First-principles data

## rhombohedral TiTaC2 (No. 166), (10-10) surface, 4.5 Å thick
DFT-PBEsol results
DOS within ~0.2 eV of E_F: 0.716 states/eV per atom

## alpha-tungsten trioxide (No. 129)
DFT-PBE results
ΔE_f: -2.12 eV/atom
experiment: WO3 (yellow, P21/c): formation enthalpy = -840 kJ/mol (298 K)

## triclinic Mg4SnGeSi2N8 (No. 1)
DFT-PBEsol results
conduction-band effective mass: 0.29 m_e

## rhombohedral tin triphosphide (No. 166), (10-11) surface, 5.4 Å thick
PET-OMat-S (machine-learned potential) results
surface energy γ: 0.25 J m-2

## orthorhombic CdZnSe2 (No. 26), neutral missing Cd atom (V_Cd), supercell of 32 atoms
HSE03 results
calculated widest band gap in the vicinity of the Fermi level: 1.389 eV
calculated HOMO-LUMO gap: 0.000 eV
total spin moment per cell: 2 μB
max. atomic spin moment m_s: 0.228 μB
experiment: undoped CdZnSe2 (alloy, F-43m): band gap = 2.1 eV (experimental value quoted from Adachi's 2009 compilation)

## hexagonal titanium monosulfide (No. 187), (11-20) surface, 11.3 Å thick
PET-OMat-S (machine-learned potential) results
surface energy γ: 1.43 J m-2

## trigonal Cd3MgZn2O6 (No. 157), (10-10) surface, 5.1 Å thick
DFT-r2SCAN results
E_vac − E_VBM: 6.00 eV

## B20 chromium monosilicide, (001) surface, 6.9 Å thick
DFT-PBE results
remark: doubtful
calculated electronic band gap: 0.00 eV
experiment: bulk CrSi (P213): band gap = 0 eV (metallic, no gap)

## cubic CaMgGe (No. 216), (110) surface, 4.8 Å thick
DFT-PBE results
surface energy γ: 0.63 J m-2

## Pb3S2Se (P-3m1)
DFT-r2SCAN results
calculated widest band gap in the vicinity of the Fermi level: 0.532 eV
calculated HOMO-LUMO gap: 0.532 eV

## orthorhombic InSc2N3 (No. 71), (001) surface, 9.6 Å thick
DFT-PBEsol results
mean distance to the closest neighbouring atom: 2.135 Å
distance between the top and bottom atomic planes of the slab: 8.037 Å
closest atom–atom distance: 2.105 Å

## tetragonal Li2PdH4 (No. 139)
PET-OMat-S (machine-learned potential) results
B_0: 32 GPa

## Ti3HfCN3 (R3m), Mo substituting for Ti (site 1 of 3), under +4.5% of biaxial strain in the (0001) plane, 1 in 12
DFT-r2SCAN results
DOS within ~0.4 eV of E_F: 0.341 states/eV per atom

## trigonal In4TeSe2S (No. 156), Sb dopant on a Te site (Sb_Te), 1-in-4 replacement
PBE+D3(BJ) results
unit-cell parameter a: 4.030 Å
lattice constant c: 17.09 Å
mean dopant–neighbour distance over the 3 closest atoms: 2.842 Å
change in average atomic volume: -1.021 %

## monoclinic Pt2Co3Ni3 (No. 12)
DFT-PBEsol results
crystal density: 13.08 g/cm^3
mean distance to the closest neighbouring atom: 2.536 Å
unit-cell parameter a: 8.779 Å
cell length b: 5.182 Å
lattice constant c: 5.072 Å
β angle of the conventional unit cell: 125.2 degrees

## BaAgBi (P63/mmc), (11-20) surface, 9.8 Å film
DFT-PBE results
calculated electronic band gap: 0.40 eV

## cadmium, (111) surface slab, approx. thickness 13 Å, Sb instead of the outermost Cd
rSCAN results
remark: doubtful
work function Φ: 4.45 eV

## tetragonal Li2ClF (No. 123), (110) surface, 7.1 Å thick
HSE06+D3(BJ) results
electron affinity: 1.02 eV

## C49 zirconium disilicide
DFT-r2SCAN results
unit-cell parameter a: 3.688 Å
cell length b: 14.86 Å
lattice constant c: 3.666 Å
experiment: a = 3.706, b = 14.735, c = 3.672 Å (diffraction, on the paper's own axes)

## NiAl4 (I4/m), (001) surface, 3.9 Å film
DFT-PBE results
surface energy γ: 0.95 J m-2

## wurtzite gallium nitride (No. 186), (10-10) surface, 5.5 Å thick
DFT-PBEsol results
E_vac − E_VBM: 5.81 eV
experiment: GaN (P63mc): ionisation energy = 7.5 eV (p-type; sum of electron affinity and band gap)

## trigonal ZrV2N3 (No. 164), (10-10) surface, 10.5 Å thick
vdW-DF2 results
remark: doubtful: it includes the strain energy of another functional's geometry
surface energy γ: 1.55 J m-2

## defect chalcopyrite CdAl2Te4, Sb dopant on a Cd site (Sb_Cd), 1-in-5 replacement
DFT (LDA) results
unit-cell parameter a: 6.207 Å
lattice constant c: 11.41 Å
mean dopant–neighbour distance over the 4 closest atoms: 2.984 Å
change in average atomic volume: 1.865 %

## Fe3Ge, (111) surface slab, approx. thickness 8 Å, Ni instead of the outermost Fe
DFT-PBE results
DOS within ~0.2 eV of E_F: 1.071 states/eV per atom
spin polarization near E_F: -68.58 %
max. atomic spin moment m_s: 2.163 μB